First-principles data

Formula  Space group  Case  experimental value  Theory  Calculated band gap Eg [eV]
InGaN2  Pmc21, orthorhombic  -  In0.5Ga0.5N (alloy, wurtzite, P63mc): band gap = 1.75 eV (film, 295 K, optical absorption)  HSE06@PBE  1.55
Pb3SiGe2C6  P31m, trigonal  -  -  HSE06@PBE  1.06
(11-20)-oriented MgHg2S2Se surface  P3m1, trigonal  8.5 Å thin film  -  HSE06@PBE  2.03
SrAlSiH  P3m1, trigonal  -  optical gap = 0.63 eV (at an unstated temperature, by optical absorption)  PBEsol  0.41